crystal, space group, system, method, remark, calculated band gap [eV], lab value
monoclinic BiPSe2I2, "Pm, No. 6", -, rVV10, -, 0.70, -
ZnRh2, Fd-3m, -, HSEsol, -, 0.00, -
Be4ZnSe5, R3m, -, DFT-r2SCAN, -, 2.62, -
rhombohedral RuAlCl6, "R-3m, No. 166", -, optB88-vdW, not the ground state, 0.00, -
monoclinic TiGeO4, "C2/m, No. 12", -, DFT-PBEsol, -, 2.75, -
Cs4Cu4Te3Se, Cm, -4.5% uniaxial strain along [100], DD-r2SCANH, -, 3.27, -
wurtsalt ZnZrN2, -, -, DFT (LDA), -, 2.03, -
Pd5Hg, Cmmm, on the lattice of Pd5Zn, DFT-HSE06, -, 0.00, -
orthorhombic GeSi3, "Cmcm, No. 63", "-2.25% equibiaxial strain in (001), other strain components zero", r2SCAN0, -, 1.60, -
tetragonal Tl2Se5, "I4/m, No. 87", -, MS-PBEl, -, 1.20, -
monoclinic ZrSe2I2, "C2/m, No. 12", -1% equibiaxial strain in (001), HSE06+D3(BJ), -, 1.72, -
rhombohedral LiCa2AgCl6, "R3, No. 146", -, DFT (LDA), -, 3.42, -
InGeBiS, P3m1, -, CAM-B3LYP, -, 2.70, -
K2SnCl2I4, C2/m, -, PBE0, -, 2.43, -
trigonal Ga4AlBP6, "P3m1, No. 156", -, r2SCAN0, -, 2.29, -
Rh3Pd3Zn3InGa2, Cmm2, -, DFT-HSE06, -, 0.00, -
trigonal AlBP2, "P3m1, No. 156", uniaxial strain ε = +1% along [1-100], PBE0-1/3, -, 2.33, -
GdMnCo4, F-43m, -, DFT-HSE06, not the ground state, 0.00, -
tetragonal MgSnP2, "I-42d, No. 122", uniaxial strain ε = +1.2% along [110], DD-RSH-CAM, -, 2.08, -
hexagonal TiTaAlC, "P-6m2, No. 187", -, HSEsol, -, 0.00, -
orthorhombic TaZrC2, "Pmmn, No. 59", at the lattice parameters of TaNbC2, GAM, -, 0.00, -
hexagonal La2ScAlO6, "P-6m2, No. 187", -, DFT-PBEsol, -, 1.56, -
monoclinic Y4ZrTiZn6, "C2/m, No. 12", -, DFT-PBEsol, -, 0.00, -
tetragonal CaRhSn, "P4/nmm, No. 129", -, DFT-PBEsol, -, 0.00, -
Cd4Zn3S5Te2, R3m, -0.5% biaxial strain in the (0001) plane, HISS, -, 0.79, -
triclinic Na3InI2Cl4, "P-1, No. 2", +3% equibiaxial strain in (001), DD-r2SCANH, -, 4.69, -
Ca3PbF8, Pm-3m, -, DFT-HSE06, -, 6.47, -
MgZn3Se2Te2, P3m1, "-3.6% biaxial strain in the (0001) plane, other dimensions held", evGW@r2SCAN, -, 2.39, -
hexagonal Mg5ZnO6, "P-6m2, No. 187", at a pressure of 8 GPa, mBJ, -, 4.80, -
orthorhombic InTlAl3Sb5, "Imm2, No. 44", -, DFT-HSE06, -, 0.86, -
rock salt ZnO, "Fm-3m, No. 225", "+1.5% [001] uniaxial strain, lateral dimensions fixed", SCAN+rVV10, -, 1.35, "unstrained ZnO (P63mc): band gap = 3.37 eV (powder, 10 K, photoluminescence)"
orthorhombic AlCu, "Cmcm, No. 63", at the lattice parameters of SnCu, DFT-PBEsol, -, 0.00, "unstrained AlCu (body-centered orthorhombic): band gap = 0 eV (metallic, no gap)"